DFT results

We ran PBE+D3(BJ) on ReSeTe in P63mc and found that its volume is 21.2 Å³ per atom. We ran PBE+rVV10L on L12 NiPt3 in Pm-3m (-1.2% biaxial strain in the (110) plane) and found that its magnetic moment is 0.00 μB per atom. We ran PBE on hexagonal YFe2 in P63/mmc and found that its magnetic moment is 0.97 μB per atom. Experimentally, YFe2 (Fd-3m) has a saturation moment per atom of 0.9333 μB. We ran LDA on In10SbP3As6 in P1 (+3% shear strain between [001] and [100]) and found that its energy relative to the unstrained cell is 2.497 meV/atom and its shear stress is 1.034 GPa. We ran PBEsol on a 2D sheet of GeSe (+2.4% uniaxial strain along a shortest lattice vector) and found that its theoretical smallest direct gap is 0.875 eV. When Ti2NbN2 in R3m is calculated with PET-OMAD-S (machine-learned potential) (remark: without LO-TO splitting), the highest zone-center phonon is 593 cm⁻¹. When a 2D sheet of ScFeCl6 (+1% biaxial strain in its plane) is calculated with PBEsol, the largest spin moment on one atom is 3.846 μB, the energy relative to the unstrained cell is 0.378 meV/atom and the mean in-plane stress, positive in tension is 0.277 N/m. We ran LDA on rhombohedral SnSc2Te4 in R-3m and found that its formation energy is -0.93 eV per atom. When SnO in Pmn21 (-3% biaxial strain in the (010) plane, other dimensions held) is calculated with LDA, the theoretical band gap is 1.05 eV. Experimentally, unstrained SnO (P4/nmm) has a band gap of 0.7 eV (indirect, approximate). We ran r2SCAN on orthorhombic Sn3SiGe2 in Imm2 (+1% biaxial strain in the (001) plane) (remark: doubtful) and found that its density of states within about 0.2 eV of the Fermi level is 0.055 states/eV per atom. When monoclinic Re2WTiTe8 in Pm (at 1.5 GPa) is calculated with r²SCAN+rVV10, the density of states within about 0.4 eV of the Fermi level is 0.397 states/eV per atom. We ran PET-OMat-S (machine-learned potential) on trigonal In3AlGa2P6 in P31m and found that its elastic constant C44 is 32.21 GPa, its Poisson's ratio (Hill average) is 0.263, its Vickers hardness (empirical estimate) is 5.673 GPa, its longitudinal speed of sound in a polycrystal is 5.346 km/s, its transverse speed of sound in a polycrystal is 3.032 km/s and its elastic Debye temperature is 350.0 K. When a 2D sheet of RbF (on the lattice of CsF) is calculated with PBEsol, the electron affinity is 0.87 eV. We ran PBE on monoclinic GeZr2O6 in C2 and found that its lowest optical phonon at the zone centre (negative if imaginary) is 67.85 cm⁻¹, its mean electronic relative permittivity is 2.843 and its long-wavelength refractive index (mean over directions) is 1.686. We ran MACE-MPA-0+D3(BJ) (machine-learned potential) on Sn2GeSe6 in P-31m and found that its lowest optical phonon at the zone centre (negative if imaginary) is 41.16 cm⁻¹. We ran LDA on rhombohedral LiTaO3 in R-3c (remark: doubtful) and found that its electron effective mass is 0.60 electron masses. When monoclinic RuCo2NiSi8 in C2/m (-1% biaxial strain in the (100) plane) is calculated with PBEsol, the density of states within about 0.4 eV of the Fermi level is 0.355 states/eV per atom, the energy relative to the unstrained cell is 2.452 meV/atom and the mean in-plane stress, positive in tension is -3.016 GPa. We ran PET-OMat-S (machine-learned potential) on monoclinic Ni4GeSi3 in Pm (+2.4% biaxial strain in the (001) plane, other dimensions held) and found that its energy relative to the unstrained cell is 15.34 meV/atom and its mean in-plane stress, positive in tension is 7.698 GPa. We ran BLYP on tetragonal Sr2HfSnO6 in P4/mmm (at 5 GPa) and found that its electron effective mass is 0.32 electron masses. We ran LDA on trigonal Ga5AlP6 in P3m1 (-0.5% uniaxial strain along [1-100]) and found that its hole mass (harmonic mean over directions) is 0.249 m_e. When orthorhombic SrCaTiSnO6 in Pmmm (at 10 GPa) is calculated with PET-OMAD-S+D3(BJ) (machine-learned potential), the volume is 11.5 Å³ per atom. When a 2D sheet of CdSb2SnS6 is calculated with r2SCAN, the theoretical band gap is 1.07 eV. When Cs2Cu2Br5I in Fmm2 is calculated with TPSS (remark: doubtful: the gap is so narrow that the bands may be crossed or inverted), the theoretical band gap is 0.12 eV. When orthorhombic TiCoCu2Al2 in Amm2 is calculated with PBE, the volume is 13.3 Å³ per atom.